- In3Rh4Fe (P4/mmm): r²SCAN d(log moment)/d(log volume) 0.44, B 179 GPa
- IrScSr2O6 (C2/m): r²SCAN free-carrier plasma frequency 2.10 eV, RMS Fermi velocity 2.69 ×10⁵ m/s, electrical resistivity times electron MFP 32.5 ×10⁻¹⁶ Ω m², lowest plasma frequency ω_p 2.06 eV, maximum plasma frequency 2.17 eV, resistivity × MFP along the best axis 30.8 ×10⁻¹⁶ Ω m²
- Zr5Si2Sb (I4/mcm): r²SCAN ρλ along the worst axis 24.7 ×10⁻¹⁶ Ω m²
- In4Pt4Sr3 (Immm): r²SCAN V/N 23.6 Å³/atom
- RhW4V5 (P4/mmm): r²SCAN K_0 257 GPa
- Ni9VGe2 (P4/mmm): r²SCAN shortest Ni–Ni bond length 2.46 angstrom, minimum vanadium–nickel bond distance d_min 2.46 angstrom, minimum nickel–germanium bond distance d_min 2.48 angstrom
- In11Mg (P4/mmm): r²SCAN hyperbolic bandwidth 0.00 eV, average imaginary part of the interband relative permittivity (800–2500 nm) 72
- C5H4MgN2O5 (P2_1): r²SCAN+rVV10 V/N 9.8 Å³/atom [expt.: volume 10.06 Å³/atom (293 K, diffraction)]
- NpSrNaBr6 (P-31c): HSE06 calculated lowest direct bandgap 3.79 eV
- Ru2VGa (P4/mmm): r²SCAN (remark: metallic, and in good metals electrons carry most of the heat) B/G ratio 2.14, longitudinal speed of sound 6.39 km s⁻¹, speed of sound (transverse waves) 3.43 km s⁻¹, mean sound velocity v_m 3.83 km s⁻¹, Debye temperature 480 K, minimum phonon thermal conductivity 1.3 W m⁻¹ K⁻¹
- C6H22N4OS3Sn (P-1): r²SCAN+rVV10 mean Bader charge on nitrogen atoms -1.14 e, mean Bader charge on hydrogen atoms 0.24 e, mean Bader charge on tin atoms 1.57 e, mean Bader charge on carbon atoms 0.33 e, mean Bader charge on oxygen atoms -1.23 e, mean Bader charge on sulfur atoms -1.00 e
- In4IrLa (Pmma): r²SCAN unscreened free-carrier plasma energy ħω_p 1.78 eV, lowest of the three principal unscreened plasma energies 1.71 eV, first (lowest) plasmon energy 12.45 eV, percentage of solar radiation absorbed by an opaque slab 42 %, visible light transmission (VLT) through a 10 nm film 16 %, hyperbolic bandwidth 0.00 eV
- PdTeBrCl (P-1): r²SCAN + SOC valence-band spin splitting 0.00 meV, spin-splitting parameter α of the valence band 0.00 eV Å, spin-orbit-induced spin splitting in the conduction band 0.00 meV, conduction-band spin-splitting coefficient α 0.00 eV Å
- TaHf2Sc3N6 (C2/m): r²SCAN ρλ along the worst axis 12.9 ×10⁻¹⁶ Ω m²
- La2Ga3Al (Fmmm): r²SCAN modulus of rigidity (G) 55.9 GPa, Young's modulus of elasticity 133 GPa, Poisson's ratio (μ) 0.19, mass per unit volume 5.85 g cm⁻³, B 69.7 GPa, A^U 0.13
- Magnéli phase Ti9O17: r²SCAN+U C44 85.6 GPa, C55 109 GPa, C66 117 GPa, C14 -14.9 GPa, C15 16.8 GPa, C16 31.5 GPa